DFT results

formula; symmetry; case; method; remark; maximum zone-center phonon frequency (no LO-TO splitting) [1/cm]; experimental value
tetragonal LaCoAl₅; P4/mmm; -; DFT-r2SCAN; without LO-TO splitting; 385; -
monoclinic Sn₄SSe₂Te; P2/m; -; DFT-r2SCAN; without LO-TO splitting; 157; -
CrO2; Fm-3m; on the lattice of WO2; DFT-HSE06; without LO-TO splitting; 523; unstrained CrO2 (P42/mnm): highest zone-centre phonon = 682 cm⁻¹ (polarized Raman spectroscopy)
tetragonal BeCd₃Te₄; I4̄2m; -; DFT-r2SCAN; without LO-TO splitting; 408; -